NiCr₃ (space group Pm-3n) was studied in PET-OMat-S (machine-learned potential), where its isotropic aggregate V_P equals 6.475 km s⁻¹, its polycrystalline shear wave velocity equals 3.314 km s⁻¹ and its Debye temperature from elastic wave velocities equals 492.4 K.

zinc-blende InP (space group F-43m) (+4.5% shear strain between [001] and [110]) was studied in HSE06, where its effective mass of electrons equals 0.08 m_0. As measured, unstrained InP (cubic, F-43m) has an electron mass of 0.08 m_e.

Ga2Al3P5 (space group Cm) (+1.5% uniaxial strain along [100]) was studied in r²SCAN, where its median of the optical transition energies equals 5.083 eV, its energy relative to the unstrained structure equals 2.193 meV per atom and its uniaxial stress (+ tensile, − compressive) equals 2.349 GPa.

Ti₃S₃Se₂Te (space group P3m1) was studied in GFN1-xTB (tight binding) (remark: doubtful: it relaxed to a cell whose proportions differ from the given one's by over 8%; without LO-TO splitting), where its maximum zone-center phonon frequency (no LO-TO splitting) equals 359 cm-1.

Within r²SCAN0, 2H delafossite silver aluminum oxide (+4.5% shear strain between [0001] and [11-20]) (remark: doubtful: the k-points may have missed a band edge, or a crossing of bands) is found to have a calculated band gap of 3.9 eV. Experiment gives unstrained AgAlO2 (β, cristobalite type) a band gap of 2.95 eV.

Within DD-r²SCANH, C₆H₄Br₂O₂S (space group Pc) is found to have a calculated band gap of 5.6 eV.

Ca3Sc2O6 (space group I4/mmm) was studied in GGA-PBEsol, where its effective mass of electrons equals 1.49 m_0.

Within PBEsol+D3, rutile stannic oxide (+0.75% shear strain between [110] and [001]) is found to have an energy relative to the unstrained structure of 0.166 meV per atom and a τ_shear of 0.574 GPa.

Within r²SCAN, In4Bi (space group P-3m1) (+1.2% shear strain between [0001] and [11-20]) is found to have an average DOS within approximately ±0.2 eV of the Fermi level of 0.405 states/eV per atom, an energy relative to the unstrained structure of 0.150 meV per atom and a τ_shear of 0.129 GPa.

Within r²SCAN, Si₃Nb₂C₂N₃ (space group R3m) (at 16 GPa) is found to have an average DOS within approximately ±0.2 eV of the Fermi level of 0.183 states/eV per atom.

In₇GaAs₄Bi₄ (space group Pm) (+1% uniaxial strain along [010]) was studied in r²SCAN, where its length of lattice vector a equals 7.775 angstrom, its b equals 4.549 angstrom, its cell parameter along the c axis equals 15.01 angstrom, its theoretical density equals 6.388 g/cc, its average nearest-neighbor distance equals 2.703 angstrom and its min. Bi–1NN distance equals 2.729 angstrom.

Co₃Ti (space group Pm-3m) (on the lattice of ZrCo3) was studied in r²SCAN (remark: doubtful), where its calculated band gap equals 0.0 eV.

Within rev-vdW-DF2, Ga₂Ni₃IrMn₂ (space group P-4m2) is found to have a net magnetic moment μ of 1.0 Bohr magnetons per atom.

krypton (space group Fm-3m) (at 6 GPa) was studied in r²SCAN (remark: doubtful), where its direction-averaged hole mass m_h (harmonic mean) equals 1.074 m_0.

Pt₂Ge₂TeSe (space group P2₁) (+2% uniaxial strain along [010], other dimensions held) was studied in HSE06, where its average nearest-neighbor distance equals 2.525 angstrom, its min. Te–1NN distance equals 2.627 angstrom and its longest Te–X distance (X = first-shell neighbor) equals 2.660 angstrom.

InCuAu₂ (space group I4/mmm) was studied in HSE06, where its ΔE_f equals -0.1 eV/atom.

Within GGA-PBEsol, Gd₂BaSe₃ (space group C2/m) is found to have a ΔE_f of -2.0 eV/atom.

AgCaTeF (space group P4/nmm) (+1% uniaxial strain along [001]) was studied in HSE06 (remark: doubtful), where its direction-averaged hole mass m_h (harmonic mean) equals 0.613 m_0.

Ag2YAsO4 (space group P2/m) was studied in r²SCAN, where its median of the optical transition energies equals 4.657 eV.

V₅Te₈ (space group C2/m) was studied in LDA (remark: doubtful: it includes the strain energy of another functional's geometry), where its ΔE_f equals -0.3 eV/atom.

SnZn₇Ba₂ (space group P-4m2) was studied in vdW-DF3-opt2 (remark: doubtful: it includes the strain energy of another functional's geometry), where its ΔE_f equals -0.3 eV/atom.

CsZnBiBr6 (space group P-31c) was studied in GGA-PBEsol, where its mean atomic volume equals 39 A^3/atom.

C₁₀H₄O₂Se₄ (space group P-1) (on the lattice of C10H4O2S4) was studied in HSE06+D3, where its effective mass of electrons equals 2.10 m_0.

Within SCAN, strontium orthogermanate (space group P2₁/c) is found to have a calculated lowest direct bandgap of 4.366 eV.

V₅Ti (space group Cmmm) was studied in GGA-PBEsol, where its mean atomic volume equals 14 A^3/atom.

Within r²SCAN+rVV10, manganese(II) selenide (space group P-3m1) (+1% biaxial strain in the (0001) plane) is found to have a net magnetic moment μ of 0.0 Bohr magnetons per atom.

Within vdW-DF-cx, Pd₃Si₄ (space group R-3m) is found to have an average DOS within approximately ±0.2 eV of the Fermi level of 0.325 states/eV per atom.

Co₅RhMo₂ (space group Amm2) was studied in r²SCAN, where its net magnetic moment μ equals 0.5 Bohr magnetons per atom.

Within HSE06+D3(BJ), TiZrSe₄ (space group C2) is found to have a calculated band gap of 0.5 eV.

Within PBEsol+U, NiO (space group R-3m) (+1.5% uniaxial strain along [1-100]) is found to have a calculated band gap of 3.5 eV. When unstrained NiO (R-3m) is measured, the band gap is 4.0 eV (powder, O K-edge x-ray emission and absorption).

Al₃B₃Sb₄As₂ (space group P3m1) was studied in GGA-PBEsol, where its mean atomic volume equals 21 A^3/atom.

VTiNbS6 (space group R3) was studied in r²SCAN+D3(BJ), where its net magnetic moment μ equals 0.2 Bohr magnetons per atom.